DFT results

GFN1-xTB (tight binding) run on TaWMo2Se8 (P3m1) (remark: doubtful: it relaxed to a cell whose proportions differ from the given one's by over 8%) finished: electronic DOS in a window of about ±0.4 eV centered on the Fermi energy = 0.279 states/eV per atom
PBE run on cubic rhenium (#225) finished: bulk modulus = 372 GPa; vs observed: Re (hexagonal close-packed, P63/mmc): bulk modulus 360 GPa (ultrasonic)
PET-OMAD-S (machine-learned potential) run on AlBP2, sheet finished: E_f = 0.2 eV atom⁻¹
MACE-MPA-0 (machine-learned potential) run on monoclinic CoPd₂Pt (#8) finished: cell volume per atom = 15 Å^3/atom
PBE run on BAlN2 (C2) finished: cell volume per atom = 9 Å^3/atom
PBEsol run on rhombohedral Zr₄WC₅ (#166), (0001) plane strained biaxially by +1% finished: cell volume per atom = 12 Å^3/atom
PBEsol run on hexagonal TiMoN₂ (#194), at a pressure of 8 GPa finished: cell volume per atom = 9 Å^3/atom
GW (G0W0 from PBE) run on w-boron nitride, +1.5% biaxial (101̄0) strain at constant perpendicular cell length finished: calculated minimum direct band gap = 10.03 eV; vs observed: BN (hexagonal (h-BN), P63/mmc): smallest direct gap 6.4 eV (film, 300 K, photocurrent spectroscopy)
LDA run on ZrTiP2Cl2, sheet, +0.5% biaxial strain in its plane (remark: doubtful) finished: WF = 5.8 eV
r²SCAN run on berthierite (FeSb₂S₄) (#62), -0.8% [100] uniaxial strain (remark: doubtful) finished: first-shell S bond distance (max.) = 2.455 angstrom, average transverse strain = 0.191 %
PBEsol run on tetragonal Fe₃Co₂ (#139) finished: cell volume per atom = 11 Å^3/atom
PBEsol run on L10 NiFe (#123), (001) plane strained biaxially by -1.5% finished: net spin moment = 1.6 μB per atom; vs observed: unstrained Fe0.5Ni0.5 (alloy, Fm-3m): saturation moment per atom 1.56 μB (single crystal, 300 K, disordered, volume magnetization)